Computed values

| compound | space group | experiment | theory | remark | result |
|---|---|---|---|---|---|
| Cu2WSe4 | Pma2 | - | r2SCAN+D4, averaged at 300 K | - | mean hole mass 0.93 mₑ |
| ScAlGe | I4/mmm | - | GGA-PBEsol | - | phonon-limited resistivity at 300 K 25.3 μΩ cm |
| K2Au | I4/mcm | - | r2SCAN, from the optical spectrum | - | plasma energy of the free electrons 2.64 eV |
| LiLuO2 | I41/amd | - | r²SCAN | - | static permittivity 22.8 |
| CuSc2S4 | Fd-3m | - | a learned potential, quasi-harmonic to first order, on a structure that the potential relaxed and DFT didn't | - | mean linear thermal expansion at 300 K by a learned potential 8.4 10⁻⁶/K; mean linear thermal expansion from 300 to 1000 K by a learned potential 9.3 10⁻⁶/K; mean Grüneisen parameter at 300 K by a learned potential 1.10; thermal pressure coefficient at 300 K by a learned potential 2.06 MPa/K; thermal expansion along a at 300 K by a learned potential 8.4 10⁻⁶/K; thermal expansion along b at 300 K by a learned potential 8.4 10⁻⁶/K |
| CsGa7 | R-3m | - | r2SCAN+rVV10 | - | spin polarisation of the current, negative for the minority spin 0.0 %; root-mean-square Fermi velocity 4.88 10⁵ m/s; lowest plasma frequency of any direction 0.94 eV; resistivity times mean free path 48.7 10⁻¹⁶ Ω m²; resistivity times mean free path, along the best axis 35.2 10⁻¹⁶ Ω m²; resistivity times mean free path, along the worst axis 208.6 10⁻¹⁶ Ω m² |
| BiAlBr6 | P-1 | - | r2SCAN+rVV10 | - | computed band gap 3.04 eV |
| SrSbF5 | Pbcm | volume = 15.55 Å³/atom (diffraction) | r2SCAN+rVV10 | - | volume 15.1 Å³/atom |
| BaSrInNbO6 | F-43m | - | r2SCAN, static, by perturbation theory | - | largest static d for like polarisations 0.38 pm/V; powder-averaged static d 0.28 pm/V |
| LiPd2Si | Fm-3m | - | r²SCAN | - | share of sunlight that a flat surface absorbs 26 %; plasmonic quality −ε1/ε2 at 633 nm 1.77; reflectance at 633 nm 73 %; transmittance of daylight through a film 10 nm thick 58 % |
| Y3BiO6 | Ia-3 | - | r²SCAN | without LO-TO splitting | top optical phonon 566 cm-1 |
| Zr2Cd | I4/mmm | - | GGA-PBEsol | - | net moment 0.00 μB/atom |